Computed values

As measured, unstrained Co0.25Pt0.75 (Pm-3m) has a saturation moment per atom of 0.61 μB.
Q: What does DFT (r2SCAN) give for L12 CoPt$_3$ (uniaxial strain ∥ [110]: -1.5%)?
A: The net magnetization is 0.8 μB/atom.

Q: What does DFT (LDA) give for A15 GaMo$_3$?
A: The electronic density of states near the Fermi level (within about 0.2 eV) is 0.473 states/eV per atom.

Q: What does DFT-PBEsol give for RhAgNiAl5 (P3m1) (at 6 GPa)?
A: The electronic density of states near the Fermi level (within about 0.2 eV) is 0.218 states/eV per atom.

Task: estimate the DFT (LDA) result for monoclinic Nb$_4$Ru$_5$Ta (P2/m, no. 10) (under 2.5 GPa).
Answer: electronic density of states near the Fermi level (within about 0.2 eV) 0.664 states/eV per atom